Computed values

Crystal & Symmetry & System & Theory & Result & expt. \\
\hline
WSeTe & - & atomically thin sheet, 180°-twisted bilayer, Te-on-Se stacking & optB88-vdW & bilayer binding energy 0.274 J/m² & - \\
trigonal ordered Mg$_{0.5}$Hg$_{0.5}$O & P3m1 & - & r2SCAN meta-GGA & formation energy per atom -1.49 eV/atom & - \\
InSe & - & atomically thin sheet & r2SCAN+rVV10 & formation energy per atom -0.60 eV/atom & - \\
hexagonal TaWSe$_4$ & P$\bar{6}$m2 & - & rev-vdW-DF2 & mass density 8.831 g/cm³; mean nearest-neighbor separation 2.575 Å; length of lattice vector a 3.376 Å; lattice parameter c 12.97 Å; average distance from Se to its 3 nearest neighbors 2.575 Å & W0.50Ta0.50Se2 (alloy, CdCl2 type, R-3m): density 8.999 g/cm³ (powder, X-ray density) \\
Lu2Au2SnGe & P3m1 & 1 + 1 superlattice & DFT-LDA & mass density 12.80 g/cm³; mean nearest-neighbor separation 2.739 Å; length of lattice vector a 4.455 Å; lattice parameter c 7.055 Å; average distance from Ge to its 10 nearest neighbors 2.925 Å; average distance from Sn to its 10 nearest neighbors 2.989 Å & - \\
InAlSb2 & R3m & - & DFT (PBEsol) & atomic volume 31.9 A^3/atom & - \\
SnSSe & - & sheet, two layers, turned 180°, Se over S & PBE+D3(BJ) & bilayer binding energy 0.192 J/m² & - \\
Co2Ni2SiGe3 & Pm & 1 + 1 superlattice & DFT (PBEsol) & density of states within about 0.4 eV of the Fermi energy 0.396 states/eV per atom & - \\
CuAu-ordered CuInS$_2$ & P$\bar{4}$m2 & - & DFT (PBEsol) & atomic volume 20.7 A^3/atom & CuInS2 (I-42d): volume 21.22 Å³/atom (diffraction) \\
FeBr2 & - & sheet, two layers, parallel, Br over Fe & rev-vdW-DF2 & length of lattice vector a 3.669 Å; mean nearest-neighbor separation 2.602 Å; vertical distance between the top and bottom atoms 9.301 Å; distance between the centres of the two layers 6.279 Å & - \\
GaSe & - & atomically thin sheet, bilayer, parallel stacking, Se above a hollow site & revPBE+D3(BJ) & bilayer binding energy 0.471 J/m² & - \\
trigonal Sn$_2$Ge$_2$S$_4$Se$_3$Te & P3m1 & (2,2) superlattice & DFT-LDA & formation energy per atom -0.25 eV/atom & - \\